DFT results

According to EV93, C6H18SSi2 in C2/c (pressure: 4 GPa) has a mean electron mass of 1.21 electron masses.
According to HSE06, GeMn2Se4 in I-42m ([001] axis strained by -2.4%, remaining dimensions unchanged) has a mean electron mass of 0.58 electron masses.
At the HSE06+D3 level, C14H18Au2Cl4N2 in C2/m (+1.5% equibiaxial strain in (001)) shows a lattice constant a of 17.88 Å, a lattice constant b of 6.900 Å, a lattice constant c of 8.128 Å, a density of 2.653 g/cm³, a mean distance to the nearest neighbour of 1.301 Å and a shortest distance from Cl to its first shell of neighbours of 2.286 Å. Experiment gives C14H18Au2Cl4N2 (C2/m) a = 17.773, b = 6.84, c = 8.373 Å (single crystal, 298 K, single-crystal X-ray diffraction, on the paper's own axes).
According to r2SCAN+rVV10, Cr3Nb7 in C2/m has a density of states within about 0.2 eV of the Fermi level of 1.003 states/eV per atom.
At the HSE06 level, FePd7 in Fm-3m (+0.75% equibiaxial strain in (110)) shows a net moment of 0.74 μB per atom.
At the TASK level, VF4 (vanadium tetrafluoride) in P2_1/c (magnetic ordering: ferromagnetic) shows a net moment of 0.20 μB per atom.
At the GLLB-SC level, AlGaTe2 in Cm (-1.5% equibiaxial strain in (001)) shows a hole mass (harmonic mean over directions) of 0.380 m_e.
At the r2SCAN+SOC level, N4RuTi2Zr in P-6m2 shows a density of states within about 0.2 eV of the Fermi level of 0.723 states/eV per atom.